First-principles data

Compound, Symmetry, Case, expt., Functional, Remark, Result
cubic ordered Sn₀.₁₂₅Si₀.₈₇₅, P-43m, -, -, PET-OMat-S (machine-learned potential), -, shear modulus (Hill average) 50.80 GPa; Young's modulus (Hill average) 125.3 GPa; elastic constant C11 128.8 GPa; elastic constant C12 53.11 GPa; elastic constant C44 61.89 GPa; Poisson's ratio (Hill average) 0.233
rhombohedral BiRuLa₂O₆, R3, -, -, HSE03, -, largest spin moment on one atom 0.832 μB
Li2Cd2NAs, R3m, at 15 GPa, -, PBEsol, -, lattice constant a 3.907 Å; lattice constant c 18.89 Å; density 6.534 g/cm³; mean distance to the nearest neighbour 2.227 Å; shortest distance from N to its first shell of neighbours 2.011 Å; longest distance from N to its first shell of neighbours 2.359 Å
rhombohedral MgPbZn₃S₅, R3m, -, -, LDA, -, mean electron mass 0.93 m_e
monoclinic Li₃Al₂Bi₂, C2/m, -, -, SevenNet-0 (machine-learned potential), -, shear modulus (Hill average) 5.45 GPa; Young's modulus (Hill average) 14.66 GPa
cubic AgCuAl₂, Fm-3m, -, -, PET-OMat-S (machine-learned potential), -, energy of formation -0.02 eV/atom
monoclinic Si₂CO₆, C2, -, -, r2SCAN, -, hole mass (harmonic mean over directions) 2.774 m_e
hexagonal close-packed rhenium, -, at 15 GPa, Re (P63/mmc) at ambient pressure: volume = 14.71 Å³/atom (diffraction), r2SCAN, -, volume 14.2 Å³/atom
Zn7S4Se3, R3m, R3m order with 29% unlike pairs, -, PET-MAD-S 1.6 (machine-learned potential), -, shear modulus (Hill average) 32.35 GPa; Young's modulus (Hill average) 83.83 GPa; elastic constant C11 119.2 GPa; elastic constant C12 46.34 GPa; elastic constant C13 39.14 GPa; elastic constant C33 128.0 GPa
triclinic Mn₄Al₁₁, -, (100) in-plane biaxial strain of +3.6%, -, PET-OMat-S (machine-learned potential), -, "energy relative to the unstrained cell 23.14 meV/atom; mean in-plane stress, positive in tension 7.277 GPa"
tetragonal ordered Zr₀.₅Ti₀.₅O₂, P4/mmm, -, "Zr0.5Ti0.5O2 (orthorhombic, Pbcn): density = 5.15 g/cm³ (theoretical density from unit cell)", PBE, -, lattice constant a 3.522 Å; lattice constant c 4.987 Å; density 5.451 g/cm³; mean distance to the nearest neighbour 2.140 Å
rhombohedral SnZnS₂, R3m, (0001) in-plane biaxial strain of +1.2%, -, rev-vdW-DF2, doubtful, lattice constant c 23.12 Å; strain normal to the (0001) plane -0.555 %